Calculated properties

compound; space group; case; theory; remark; result; lab value
Al₂Ga₄PSb₅; P3m1; -; r²SCAN; -; atomic volume 27.5 A^3/atom; -
AgBa₂SbO₆; I4/m; -; GGA-PBEsol; -; minimum optical phonon frequency ω_min at the Γ point (imaginary modes negative) 95.44 cm^-1; -
Fe5Tl; P4/mmm; -; PBEsol+DMFT; -; "highest long-lived on-site d-electron moment in the paramagnetic (PM) phase 1.994 μ_B; maximum instantaneous local moment of a d shell 2.444 μ_B"; -
Cl; Pbca; at 2 GPa; r²SCAN+D3(BJ); -; effective mass of electrons 1.24 m_0; -
Zr₆B₃N₂; C2/m; -; r²SCAN; -; "volumetric mass density 6.185 g/cc; average nearest-neighbor distance 2.326 Å; unit-cell parameter a 5.872 Å; lattice parameter b 10.15 Å; cell length c 5.815 Å; lattice parameter β (conventional cell) 109.6 deg"; -
Fe2Ir5; Immm; -; GGA-PBEsol; not the ground state; net magnetic moment μ 0.55 μB per atom; -
Pb6SSe4Te; P3m1; +2.4% biaxial strain in the (0001) plane; HSE; -; "calculated minimum vertical band gap 0.898 eV; E_strain 7.674 meV/atom; avg. in-plane stress (+ = tension) 1.714 GPa"; -
HgRb₂F₆; Fm3̄m; -; GGA-PBEsol; doubtful: two programs disagree under PBEsol; extinction coefficient κ (λ = 589 nm) 0.361; -
NbGd₃O₇; C222₁; at 15 GPa; TM; -; max. atomic spin moment m_s 6.740 μ_B; -
SnO₂; I4̄2d; -; GGA-PBEsol; -; incompressibility 13 GPa; SnO2 (P42/mnm): bulk modulus = 212.3 GPa (single crystal, 298 K, ultrasonic pulse superposition)
GaPdZr; P6₃/mmc; -; GGA-PBEsol; without LO-TO splitting; highest-frequency Γ mode without LO–TO splitting 254 cm^-1; -
Au6InSb; Pmm2; -; HSE; -; calculated E_g 0.00 eV; -